Computed values

We ran HSE06 on GaZrSc2 (space group Pmm2, No. 25) and found that its computed band-gap energy is 0.00 eV.
When Au2LaSi2 (space group I4/mmm, No. 139) is calculated with MS0, the density of states N(E) averaged over approximately EF ± 0.2 eV is 0.258 states/eV per atom.
We ran PBEsol on Ti3C2As (space group P63/mmc, No. 194) and found that its bulk modulus B is 202 GPa.
When AlSbSe3 (space group C2/m, No. 12) is calculated with rVV10, the hole effective mass (harmonic mean over directions) is 0.838 m_0, the polycrystalline shear modulus in the Voigt-Reuss-Hill approximation is 9.06 GPa, the Hill Young's modulus EH is 24.07 GPa and the isotropic Poisson ratio (VRH) is 0.329.
We ran MACE-MPA-0 (machine-learned potential) on ZnCdSi2SbP3 (space group P1, No. 1) (under 2 GPa) and found that its lowest optical-branch frequency at the BZ center (negative for an imaginary mode) is 61.03 cm⁻¹.
When Cd2Pd3Si (space group R-3m) is calculated with optB88-vdW, the density of states N(E) averaged over approximately EF ± 0.4 eV is 0.296 states/eV per atom.
We ran PBEsol on ZnCd4S4Se (space group R3m, No. 160) and found that its hole effective mass (harmonic mean over directions) is 0.268 m_0, its polycrystalline shear modulus in the Voigt-Reuss-Hill approximation is 19.17 GPa, its Hill Young's modulus EH is 52.13 GPa, its elastic stiffness constant C11 is 92.58 GPa and its elastic stiffness constant C12 is 48.13 GPa.
When ZrMo2CN2 (space group I4mm) is calculated with HSE06, the density of states N(E) averaged over approximately EF ± 0.2 eV is 0.331 states/eV per atom.
When Ti2CGe MAX phase (space group P63/mmc, No. 194) ((10-10) in-plane biaxial strain of +1%) is calculated with HSE03, the atomic volume is 13.3 Å³ per atom.
When MoTi3C2N2 (space group Cmmm, No. 65) is calculated with r2SCAN, the atomic volume is 9.8 Å³ per atom.
We ran DD-RSH-CAM on Mg3Cd3HfO8 (space group C2/m) and found that its computed band-gap energy is 3.96 eV.
When EuGe2-type barium silicide (under 0.5 GPa) is calculated with PET-OMAD-S (machine-learned potential), the bulk modulus B is 54 GPa. Experiment gives BaSi2 (Pnma) a bulk modulus of 27.94 GPa (powder, high-pressure X-ray diffraction).